Calculated properties

## ZrHf₄S₉Se [P3m1, #156]
SevenNet-l3i5+D3(BJ) (machine-learned potential) results
bulk modulus B_0: 44 GPa

## Nb12WO33 [C2], -1% biaxial strain in the (100) plane
HSE06 hybrid DFT results
longest Nb–X distance (X = first-shell neighbor): 2.281 angstrom
out-of-plane strain normal to (100): 1.103 %

## Ga5Al3Te3Se5 [P3m1], +1.2% shear strain between [11-20] and [1-100]
HSE06+D3(BJ) results
calculated E_gap: 1.15 eV

## WIrO₄ [I4₁md, #109], +1.6% [100] uniaxial strain
r2SCAN meta-GGA results
DOS within ~0.4 eV of E_F: 0.496 states/eV per atom
strain energy per atom: 2.520 meV/atom
applied uniaxial stress (σ > 0 for tension): 4.783 GPa

## NbAl₂LiO₆ [R3, #146]
r2SCAN meta-GGA results
volume: 9.4 Å³/atom

## Sn₄Cu₃Co [P-3m1, #164]
DFT (PBEsol) results
remark: without LO-TO splitting
maximum zone-center phonon frequency (no LO-TO splitting): 239 cm-1

## Nb2WCo5Ni4 [Pmm2]
vdW-DF-C09 results
remark: doubtful
maximum atom-resolved spin moment: 0.001 μ_B

## Zn₂AgMgTe₄ [Ama2, #40]
PET-OMat-S (machine-learned potential) results
softest optical mode frequency at q = 0 (negative if unstable): 28.31 cm-1

## HfOSe [P4/nmm, #129], biaxially strained by -2.25% in the (110) plane
r2SCAN meta-GGA results
volume: 14.2 Å³/atom

## dolomite-type CdMgC₂O₆ [R-3, #148]
r2SCAN meta-GGA results
unit-cell edge length a: 4.795 angstrom
length of lattice vector c: 15.53 angstrom
ρ_calc: 4.135 g/cm³
mean nearest-neighbour (NN) spacing: 1.472 angstrom
minimum distance from Mg to its nearest neighbors: 2.075 angstrom
longest Mg–X distance (X = first-shell neighbor): 2.075 angstrom
experimental value: a = 4.779, c = 15.688 Å (295 K, powder XRD)

## AgTi [I4₁/amd, #141]
PET-OMat-S (machine-learned potential) results
Θ_D (elastic): 307.0 K

## Al₄CuCo₂Pt [R-3m, #166]
OFR2 results
DOS within ~0.2 eV of E_F: 0.322 states/eV per atom